Simulation summary

Formula  Symmetry  System  Theory  Share of the lattice thermal conductivity that is tunnelling between modes at 300 K by the Boltzmann equation in a learned potential [%]  Share of the heat-carrying phonons' scattering that is by four-phonon collisions at 300 K by the Boltzmann equation in a learned potential [%]  Free path beyond which half of the heat is carried at 300 K by the Boltzmann equation in a learned potential [nm]  Lattice thermal conductivity along a at 300 K by the Boltzmann equation in a learned potential [W/(m K)]  Lattice thermal conductivity along b at 300 K by the Boltzmann equation in a learned potential [W/(m K)]  Lattice thermal conductivity along c at 300 K by the Boltzmann equation in a learned potential [W/(m K)]  observed
TiO2  C2/m, No. 12  temperature: 300  Boltzmann equation in PET-MAD, on a structure that the potential relaxed and DFT didn't  10.36  7.4  28.9  6.55  9.84  6.36  TiO2 (rutile, P42/mnm): thermal conductivity = 7.11 W/(m K) (single crystal, in the basal plane, 340 K), thermal conductivity = 13 W/(m K) (along c, 273 K)
Cu3ScSe3  R-3, No. 148  temperature: 300  Boltzmann equation in PET-MAD, on a structure that the potential relaxed and DFT didn't  20.42  17.0  18.3  1.15  1.15  1.58  -
Ag2MgSnTe4  I-42m  temperature: 300  Boltzmann equation in PET-MAD, on a structure that the potential relaxed and DFT didn't  5.07  26.2  54.7  1.59  1.59  1.38  -
ZnBeSe2  P-4m2  temperature: 300, grain: 20  Boltzmann equation in PET-MAD, on a structure that the potential relaxed and DFT didn't  0.00  9.0  121.7  27.67  27.67  19.72  -
InGa4N5  I-4m2, No. 119  temperature: 300  Boltzmann equation in PET-MAD, on a structure that the potential relaxed and DFT didn't  0.00  5.0  158.3  109.51  109.51  59.99  InGa4N5 (alloy, P63mc): thermal conductivity = 4.7 W/(m K) (film, doped, 125 nm, along c, 295 K, time-domain thermoreflectance)
Li3TaO4  C2/c, No. 15  temperature: 300  Boltzmann equation in PET-MAD, on a structure that the potential relaxed and DFT didn't  21.61  5.6  31.2  3.45  3.30  3.51  -
NiTe2O5  Pbcn  temperature: 300  Boltzmann equation in PET-OMat, on a structure that the potential relaxed and DFT didn't  15.77  6.5  27.1  2.62  2.14  2.08  -
BaMn2As2  I4/mmm, No. 139  temperature: 300  Boltzmann equation in PET-OMat, on a structure that the potential relaxed and DFT didn't  1.17  13.7  29.0  6.91  6.91  5.48  -
Ca2WRe2O12  C2/c, No. 15  temperature: 300  Boltzmann equation in PET-MAD, on a structure that the potential relaxed and DFT didn't  26.94  6.5  15.0  1.31  1.54  1.26  -
Sc2HfS5  C2/m, No. 12  temperature: 300  Boltzmann equation in PET-MAD, on a structure that the potential relaxed and DFT didn't  3.00  7.0  51.8  3.15  7.62  4.84  -
MgSb2O6  P4_2/mnm, No. 136  temperature: 300  Boltzmann equation in PET-MAD, on a structure that the potential relaxed and DFT didn't  1.02  3.1  93.9  26.07  26.07  29.80  -
AgCuAuTaTe4  P3m1, No. 156  temperature: 300  Boltzmann equation in PET-MAD, on a structure that the potential relaxed and DFT didn't  6.79  21.4  86.7  1.10  1.10  1.14  -
LiAsTeO6  P42nm  temperature: 300  Boltzmann equation in PET-MAD, on a structure that the potential relaxed and DFT didn't  1.84  3.9  75.2  17.44  17.44  20.21  -
CuHgO2  I4_1/a, No. 88  temperature: 300  Boltzmann equation in PET-OMat, on a structure that the potential relaxed and DFT didn't  7.00  11.0  19.3  4.11  4.11  3.43  -
GaSe  R-3, No. 148  temperature: 300  Boltzmann equation in PET-MAD, on a structure that the potential relaxed and DFT didn't  2.11  9.0  120.1  5.45  5.45  12.48  GaSe (P-6m2): thermal conductivity = 2 W/(m K) (single crystal, along c, 300 K, read from curves of Guseinov & Rasulov 1966); GaSe (phase not stated): thermal conductivity = 9 W/(m K) (in the basal plane)
MgAl2SiAs4  I-4, No. 82  temperature: 300  Boltzmann equation in PET-MAD, on a structure that the potential relaxed and DFT didn't  0.27  12.0  267.0  36.43  36.43  31.40  -